* La$_2$BiO$_2$ (Fmmm): DFT-PBEsol atomic volume 23 Å³ per atom
* Zr$_4$VN$_4$ (I4/m): DFT-r2SCAN atomic volume 13 Å³ per atom
* YGaF$_6$ (Fm-3m): DFT-PBEsol atomic volume 17 Å³ per atom
* RbMgSbBr$_6$ (P312): DFT-r2SCAN atomic volume 37 Å³ per atom
* ordered Hg$_{0.6}$Zn$_{0.4}$Te (C2): Stillinger-Weber (force field) atomic volume 31 Å³ per atom
* Hf$_8$Ti$_4$Os$_3$Ru (I4/mmm): DFT-PBEsol atomic volume 18 Å³ per atom
* Fr2NaInF6 (Fm-3m): DFT-PBEsol atomic volume 18 Å³ per atom
* Mg$_2$YSc$_3$Pd$_6$ (I4mm): MACE-MPA-0 (machine-learned potential) atomic volume 18 Å³ per atom
* TaAuZn2 (Cmmm): SevenNet-0 (machine-learned potential) atomic volume 16 Å³ per atom
* MnGaGe (I4/mmm): DFT-PBEsol atomic volume 14 Å³ per atom
* Sc$_5$AsSe$_4$ (Immm): PET-OMAD-S (machine-learned potential) atomic volume 20 Å³ per atom
* SrPtPdO6 (P312): r²SCAN+rVV10 atomic volume 14 Å³ per atom
* K$_2$LiInAs$_2$ (Cmce): DFT-HSE06 atomic volume 27 Å³ per atom; vs observed: volume 26.55 Å³/atom (diffraction)
* Mn2AlB2 MAB phase (Cmmm): DFT-r2SCAN atomic volume 9 Å³ per atom; vs observed: volume 9.35 Å³/atom (diffraction)
* Y$_3$Cu$_2$AgAl$_3$ (P-6): DFT-PBEsol atomic volume 19 Å³ per atom
* Ta$_3$In (Pm-3n): DFT-r2SCAN atomic volume 19 Å³ per atom